Calculated properties

1. Ca3BeN2O (P4/mmm): LDA (remark: doubtful: it includes the strain energy of another functional's geometry) energy of formation -1.80 eV/atom
2. antiperovskite Gd3AlC: GGA-PBEsol lattice constant a 4.873 Å, density 7.331 g/cm³, mean distance to the nearest neighbour 2.638 Å, shortest distance from Gd to its first shell of neighbours 2.436 Å, longest distance from Gd to its first shell of neighbours 2.436 Å
3. Al4NAs2P (P3m1): PET-MAD-S 1.6 (machine-learned potential) (remark: without LO-TO splitting) top optical phonon 726 cm-1
4. ordered KSe0.75S0.25 (P3m1): PET-OMAD-S (machine-learned potential) energy of formation -0.92 eV/atom
5. NaBC (P-6m2): PET-OMAD-S (machine-learned potential) (remark: without LO-TO splitting) top optical phonon 938 cm-1
6. Zn3SeTe2 (P3m1): OFR2 volume 25.9 Å³/atom
7. Ga5P2AsSb2 (I-4m2): GGA-PBEsol (remark: doubtful: the gap is so narrow that the bands may be inverted) mean electron mass 0.03 m_e
8. Ga4AlAs4N (P1): LDA mean electron mass 0.06 m_e
9. CsKLi2Se2 (P4mm): LDA mean electron mass 0.27 m_e
10. La2ZnAl3 (R-3m): HISS bulk modulus 68 GPa
11. GaAl3N4 (P3m1), +1.5% uniaxial strain along [0001]: PBEsol on HSE06 bands with spin–orbit coupling electron mobility at 300 K (mean over directions) 980.4 cm²/(V s), electron mobility at 300 K (along the stress) 855.4 cm²/(V s), electron mobility at 300 K (across the stress, on average) 1043 cm²/(V s), hole mobility at 300 K (mean over directions) 27.05 cm²/(V s), hole mobility at 300 K (along the stress) 0.257 cm²/(V s), hole mobility at 300 K (across the stress, on average) 40.45 cm²/(V s); vs expt.: Al0.75Ga0.25N (alloy, P63mc): electron mobility 26 cm²/(V s) (film, 5.6e+18 carriers per cm³, n-type, Si-doped)
12. ScIn2N3 (P-3m1): SOGGA volume 12.0 Å³/atom
13. Ba5P4 (Cmce), biaxial ε∥ = -1.5%, (001) plane: vdW-DF2 energy relative to the unstrained cell 3.842 meV/atom, mean in-plane stress, positive in tension -1.134 GPa
14. BeO2 (Pa-3), +2% biaxial strain in the (001) plane: GGA-PBEsol lowest optical phonon at the zone centre (negative if imaginary) 269.5 cm⁻¹, mean electronic relative permittivity 3.802, long-wavelength refractive index (mean over directions) 1.950
15. HfSe (P6_3/mmc): GGA-PBEsol volume 18.7 Å³/atom
16. YAu2Ge2 (I4/mmm): r²SCAN lowest optical phonon at the zone centre (negative if imaginary) 15.70 cm⁻¹
17. beta-InSe (P63/mmc), +1% uniaxial strain along [11-20]: HSE06+D3 (remark: without LO-TO splitting) top optical phonon 228 cm-1; vs expt.: unstrained InSe (P63/mmc): highest zone-centre phonon 227 cm⁻¹ (micro-Raman at room temperature)
18. Ba2Au2In (Immm): OFR2 energy of formation -0.68 eV/atom
19. Cs2AgCl (R3m): B3PW91 calculated band gap 2.33 eV
20. PdIrGeSi (P4mm): HSE lowest optical phonon at the zone centre (negative if imaginary) -54.05 cm⁻¹
21. CsLaS2O8 (P-3m1): r²SCAN+D3(BJ)-ATM static permittivity 6.5
22. ZnTe (F-43m), +0.5% uniaxial strain along [111]: GGA-PBEsol energy relative to the unstrained cell 0.173 meV/atom, uniaxial stress, positive in tension 0.398 GPa
23. HgZn4STe4 (I-4): HSE volume 28.0 Å³/atom
24. CrFePd8Au2 (Fmmm): r²SCAN (remark: not the ground state) net moment 0.65 μB/atom